Calculated properties

GGA-PBEsol run on Cr₇Se₈ (No. 12) finished: net magnetization = 1.45 μ_B/atom
MACE-MPA-0 (machine-learned potential) run on Sc₂TiInO₆ (No. 146) finished: bulk modulus = 156 GPa
GGA-PBEsol run on Co₂PdNi₂ (No. 12) finished: N(E) within ~0.2 eV of EF = 1.126 states/eV per atom, near-EF spin polarization = -73.50 %, maximum spin magnetic moment on a single atom = 1.719 Bohr magnetons
rev-vdW-DF2 run on CN₆O (No. 62), +1.5% biaxial strain in the (001) plane (remark: doubtful: the pseudopotential, basis or grid may have caused an error) finished: volume per atom = 13.5 Å³/atom [measured: unstrained CN6O (Pnma): volume 13.58 Å³/atom (150 K, diffraction)]
DD-r2SCANH run on LiCuPb₂Cl₆ (No. 146) finished: E_onset (α = 10 μm⁻¹) = 4.811 eV, reflectivity at 589 nm = 10.94 %, refractive index n (λ = 589 nm) = 1.988, k at 589 nm = 0.000, refractive index n (λ = 193 nm) = 2.706, k at 193 nm = 0.490
rVV10 run on carbon disulfide (No. 136) finished: volume per atom = 25.8 Å³/atom
GGA-PBEsol run on Sr₂Ti₂O₅ (No. 47), on the lattice of Ba2Ti2O5 finished: N(E) within ~0.2 eV of EF = 0.372 states/eV per atom, maximum spin magnetic moment on a single atom = 0.223 Bohr magnetons
GGA-PBEsol run on Cr₄BC (No. 127) finished: volume per atom = 8.9 Å³/atom
PBEsol+SOC run on Mn2CoGe (P4/mmm), +1.5% biaxial strain in the (001) plane finished: N(E) within ~0.2 eV of EF = 0.825 states/eV per atom, maximum spin magnetic moment on a single atom = 2.231 Bohr magnetons, largest absolute orbital contribution to an atom's magnetic moment = 0.056 Bohr magnetons
GGA-PBEsol run on MnPt₇Si₂ (No. 139), -2% uniaxial strain along [001] finished: N(E) within ~0.2 eV of EF = 0.436 states/eV per atom, near-EF spin polarization = 10.05 %, maximum spin magnetic moment on a single atom = 3.744 Bohr magnetons, E(ε) − E(0) = 3.927 meV per atom, tension-positive uniaxial stress = -3.993 GPa
BEEF-vdW run on Ti₄Co₂CuIn₄ (No. 10) finished: N(E) within ~0.4 eV of EF = 0.777 states/eV per atom
EV93 run on Sr₆ZnAl (No. 69) finished: N(E) within ~0.4 eV of EF = 0.979 states/eV per atom
SevenNet-l3i5 (machine-learned potential) run on ordered Fe₂CoSn₀.₂₅Ge₀.₇₅ (No. 215) (remark: without LO-TO splitting) finished: maximum zone-center phonon frequency (no LO-TO splitting) = 255 cm-1
HSE run on wurtzite-kesterite Ag₂ZnSiS₄, +1% uniaxial strain along [001] finished: volume per atom = 21.2 Å³/atom
PET-OMat-S (machine-learned potential) run on Sr₂Rh₂Ru (No. 71) finished: volume per atom = 22.8 Å³/atom
GGA-PBEsol run on KSbF₄ (No. 5) finished: ΔHf = -2.53 eV per atom